Simulation summary

Compound & Symmetry & Case & measured & Method & Remark & net magnetization [μ_B/atom] \\
\hline
K$_2$CoF$_2$Br$_2$ & C2/m, no. 12 & (001)-plane biaxial strain: -1% & - & r²SCAN+rVV10 & - & 0.4 \\
CaMnCr$_4$Se$_8$ & F$\bar{4}$3m, no. 216 & uniaxial strain ε = -0.5% along [111] & - & HLE16 & - & 1.2 \\
Sr$_2$Mn$_2$OTe$_2$F$_2$ & I4/mmm, no. 139 & lattice fixed to that of Sr$_2$Mn$_2$OSe$_2$F$_2$ & - & vdW-DF2 & - & 0.0 \\
BaIrF$_6$ & R$\bar{3}$m, no. 166 & (11$\bar{2}$0)-plane biaxial strain: +0.75% & - & DFT (LDA) & - & 0.1 \\
Fe5Ga & Cmmm & -1.6% biaxial strain in the (001) plane & - & hybrid DFT (HSE06) & - & 2.4 \\
Cs$_2$PuCl$_6$ & P$\bar{3}$m1, no. 164 & - & - & DFT (r2SCAN) & - & 0.4 \\
Mn$_2$CoGa & F$\bar{4}$3m, no. 216 & under biaxial strain of +3.6% in the (001) plane, other dimensions fixed & unstrained Mn2CoGa (F-43m): saturation moment per atom 0.495 μB (polycrystal, 5 K, SQUID) & PBEsol+SOC & - & 2.0 \\
La$_2$FeAlO$_6$ & I4/m, no. 87 & under biaxial strain of +3% in the (001) plane, other dimensions fixed & - & hybrid DFT (HSE06) & not the ground state; doubtful: two programs disagree under PBEsol & 0.5 \\
L12 CoPt$_3$ & - & (001)-plane biaxial strain: +1.5% & unstrained Co0.25Pt0.75 (Pm-3m): saturation moment per atom 0.61 μB & r²SCAN+SOC & - & 0.8 \\
NiSnO$_3$ & R$\bar{3}$, no. 148 & uniaxial strain ε = -2.25% along [11$\bar{2}$0] & - & hybrid DFT (HSE06) & - & 0.4 \\
Sc2Ta3TiFe6 & I4mm & - & - & r²SCAN+rVV10 & - & 0.1 \\
Au2CrO2 & P-3m1 & +1% biaxial strain in the (0001) plane & - & hybrid DFT (HSE06) & doubtful: the k-mesh, or the interpolation on it, may be too coarse & 0.6 \\